With r2SCAN, we obtain for CaNF (space group P2/m) a computed band gap E_g of 1.9 eV.
With HSE06, we obtain for LiWSbO6 (space group Pbcn, no. 60) a computed band gap E_g of 4.4 eV.
Calculations on TiW7 (space group Im-3m) with r2SCAN yield a computed band gap E_g of 0.0 eV.
Measurements on Rh2S3 (Pbcn) find a band gap of 0.8 eV (300 K, thermal activation). Calculations on rhodium(III) sulfide (Rh2S3) (space group R-3c, no. 167) with HSE06 yield a computed band gap E_g of 1.2 eV.